DFT results

crystal	symmetry	system	theory	remark	result	measured
La3CuSnSe7	P63	-3% uniaxial strain along [11-20]	DFT (PBEsol)	-	energy difference ΔE with respect to the unstrained lattice 5.242 meV per atom; uniaxial stress (+ tensile, − compressive) -2.146 GPa	-
Cr3Si-type Ta$_{3}$Pt	-	-	hybrid DFT (HSE06)	-	electronic DOS in a window of about ±0.2 eV centered on the Fermi energy 0.883 states/eV per atom; polycrystalline shear modulus in the Voigt-Reuss-Hill approximation 116.4 GPa; Hill-averaged Young's modulus 301.3 GPa; elastic stiffness constant C$_{11}$ 480.8 GPa; elastic stiffness constant C$_{12}$ 126.4 GPa; elastic stiffness constant C$_{44}$ 87.30 GPa	-
BaSn$_{2}$	Pnma	-	hybrid DFT (HSE06)	-	computed E$_{gap}$ 0.39 eV	-
SrNi	P6$_{3}$/mmc	-	HSE03	-	wavenumber of the lowest-lying optical phonon at the Brillouin zone centre (negative if imaginary) 42.16 cm^-1	-
SnWMoS$_{6}$	Cm	-	SCAN+rVV10	doubtful	m$_{h}$* (harmonic average over directions) 3.172 m_e	-
YSc$_{2}$InN$_{4}$	I4/mmm	-	TASK	-	computed E$_{gap}$ 1.49 eV	-
MoNiAl$_{2}$	Fm$\bar{3}$m	-	DFT-LDA	without LO-TO splitting	highest-frequency Γ mode without LO–TO splitting 338 cm^-1	-
Ga$_{2}$Se$_{2}$Te	R$\bar{3}$m	(0001)-plane biaxial strain: +0.5%	rVV10	-	wavenumber of the lowest-lying optical phonon at the Brillouin zone centre (negative if imaginary) -50.31 cm^-1	-
Sb$_{2}$S$_{2}$Se	R3m	-	r2SCAN+rVV10	-	atomic volume 25.2 Å^3/atom	-
ordered In$_{0.2}$Ga$_{0.8}$P$_{0.2}$As$_{0.8}$	R3m	(0001)-plane biaxial strain: +0.75%	DFT (r2SCAN)	without LO-TO splitting	highest-frequency Γ mode without LO–TO splitting 360 cm^-1	-
NbVInC	P-3m1	-	DFT-LDA	doubtful: it includes the strain energy of another functional's geometry	enthalpy of formation -0.46 eV per atom	-
orthorhombic FeS$_{2}$	-	under 4 GPa	DFT-LDA	-	computed E$_{gap}$ 0.92 eV	-
MgCN$_{2}$	R$\bar{3}$m	ε_[0001] = +3%, uniaxial	DFT-LDA	-	atomic volume 10.7 Å^3/atom	-
TaIrNiZn	I$\bar{4}$m2	-	SevenNet-l3i5 (machine-learned potential)	-	enthalpy of formation -0.40 eV per atom	-
CoInSi	P2$_{1}$/m	(010)-plane biaxial strain: +3%	HISS	-	computed E$_{gap}$ 0.00 eV	-
3R-MoSe$_{2}$	-	[11$\bar{2}$0] axis strained by -3%, remaining dimensions unchanged	M11	-	computed E$_{gap}$ 5.56 eV	MoSe2 (R3m): optical gap 1.54 eV (nanostructure, 1 layer, photoluminescence)
CoAu$_{5}$	Cmmm	-	PET-OMat-S (machine-learned potential)	not the ground state; doubtful: it relaxed to a cell whose proportions differ from the given one's by over 8%	compression modulus 133 GPa	-
Cd$_{3}$GeN	Pm$\bar{3}$m	-	hybrid DFT (HSE06)	-	enthalpy of formation 0.59 eV per atom	-
SnHf2SiO8	Cmmm	-	DFT (r2SCAN)	-	m$_{e}$* 0.42 m_e	-
ScBiSe$_{3}$	P2$_{1}$/m	-	PET-OMAD-S+D3(BJ) (machine-learned potential)	without LO-TO splitting	highest-frequency Γ mode without LO–TO splitting 280 cm^-1	-
Ir$_{4}$Pt$_{2}$NiRhAl$_{4}$	I4mm	-	DFT (PBEsol)	-	enthalpy of formation -0.53 eV per atom	-
InAl3P2Sb2	Cm	+2% biaxial strain in the (001) plane	SevenNet-0 (machine-learned potential)	-	atomic volume 26.8 Å^3/atom	-
B2 CoAl	-	(111)-plane biaxial strain: +3%	DFT (r2SCAN)	-	lattice constant a 2.870 Å; crystallographic density D$_{x}$ 6.043 g/cm³; average nearest-neighbour interatomic distance 2.418 Å; shortest Co–neighbor distance in the first coordination shell 2.418 Å; d$_{max}$ from Co to its first coordination shell 2.507 Å; (111) out-of-plane strain -1.117 %	unstrained CoAl (β, CsCl type, Pm-3m): a = 2.864 Å; unstrained CoAl (Pm-3m): density 6.1 g/cm³
Sr$_{2}$HfAlO$_{6}$	Fm$\bar{3}$m	-	DFT (PBEsol)	-	compression modulus 167 GPa	-
LaScCu2O4	P-3m1	-	DFT (PBEsol)	without LO-TO splitting	highest-frequency Γ mode without LO–TO splitting 718 cm^-1	-
BaCu2P4	I4/mmm	-	hybrid DFT (HSE06)	-	atomic volume 19.1 Å^3/atom	-
Zr$_{3}$NiO	Cmcm	(001)-plane biaxial strain: +1%	DFT (r2SCAN)	-	lattice constant a 3.368 Å; unit-cell edge length b 11.05 Å; c-axis lattice parameter 8.725 Å; crystallographic density D$_{x}$ 7.122 g/cm³; average nearest-neighbour interatomic distance 2.375 Å; shortest Ni–neighbor distance in the first coordination shell 2.659 Å	-
Rb$_{3}$P	P6$_{3}$/mmc	-	DFT (PBEsol)	-	electronic DOS in a window of about ±0.2 eV centered on the Fermi energy 0.528 states/eV per atom; polycrystalline shear modulus in the Voigt-Reuss-Hill approximation 4.82 GPa; Hill-averaged Young's modulus 12.87 GPa; elastic stiffness constant C$_{11}$ 19.91 GPa; elastic stiffness constant C$_{12}$ 13.68 GPa; elastic stiffness constant C$_{13}$ 4.89 GPa	-
AgCu$_{2}$Al$_{4}$	I4/mmm	-	DFT (r2SCAN)	-	electronic DOS in a window of about ±0.2 eV centered on the Fermi energy 0.277 states/eV per atom	-
orthorhombic SiSe$_{2}$	Ibam	-	rev-vdW-DF2	-	atomic volume 27.7 Å^3/atom	volume 28.28 Å³/atom (diffraction)
Co2NbSi2	I4/mmm	-	hybrid DFT (HSE06)	-	atomic volume 12.4 Å^3/atom	-
Ga$_{5}$N$_{3}$As$_{2}$	R3m	-	DFT (PBEsol)	-	computed E$_{gap}$ 0.00 eV	-